DFT results

TaP (tantalum phosphide) (space group #109) by r2SCAN -> lattice parameter a 3.320 Å [expt.: a = 3.319, c = 11.341 Å (NbAs type)]
Ta2Se (space group P4/nmm), Ti substituting for Ta (8-fold site), 1 in 16 by r²SCAN+D3(BJ) -> lattice parameter a 3.362 Å, cell parameter along the c axis 9.892 Å, average nearest-neighbor distance at the 8-coordinate dopant site 2.765 Å, ΔV_atom/V_atom -0.483 %
TiSiN2O (space group #9) by PBEsol -> lattice parameter a 9.543 Å, lattice parameter b 5.806 Å, cell parameter along the c axis 5.086 Å
Ti6NbN7 (space group #166) by PBE -> lattice parameter a 3.015 Å, cell parameter along the c axis 52.03 Å
LaSeBr (space group #62) by PBE -> lattice parameter a 7.831 Å, lattice parameter b 4.519 Å, cell parameter along the c axis 9.542 Å, calculated density 5.858 g/cm^3, average nearest-neighbor distance 3.045 Å, shortest interatomic distance 3.043 Å
MgSiN2 (space group R3m), O substituting for N (3-fold site), 1 in 14 by PBE -> lattice parameter a 3.182 Å, cell parameter along the c axis 15.83 Å, average nearest-neighbor distance at the 3-coordinate dopant site 1.894 Å, ΔV_atom/V_atom 2.117 %
TaNbCN (space group P3) by PBE -> lattice parameter a 5.279 Å, cell parameter along the c axis 5.925 Å
Ta4InTe4Se4 (space group #216) by PBE -> lattice parameter a 11.18 Å, calculated density 7.922 g/cm^3, average nearest-neighbor distance 2.628 Å, shortest interatomic distance 2.564 Å
Ag3Zn (space group Pm-3m) by PBEsol -> lattice parameter a 3.999 Å, calculated density 10.10 g/cm^3, average nearest-neighbor distance 2.828 Å, shortest interatomic distance 2.828 Å
Ag3Cu5O4 (space group P2/m) by PBE -> lattice parameter a 4.384 Å
Al4As3Sb (space group R3m), P substituting for As (site 2 of 3), 1 in 12 by PBE -> lattice parameter a 4.132 Å, cell parameter along the c axis 40.52 Å, average nearest-neighbor distance at the 4-coordinate dopant site 2.441 Å, ΔV_atom/V_atom -0.764 %
orthorhombic lithium indium selenide by PBE -> lattice parameter a 7.331 Å, lattice parameter b 8.552 Å, cell parameter along the c axis 6.926 Å, calculated density 4.278 g/cm^3, average nearest-neighbor distance 2.583 Å, shortest interatomic distance 2.565 Å [expt.: a = 7.204, b = 8.428, c = 6.805 Å (powder XRD, on the paper's own axes), density 4.47 g/cm³ (orthorhombic)]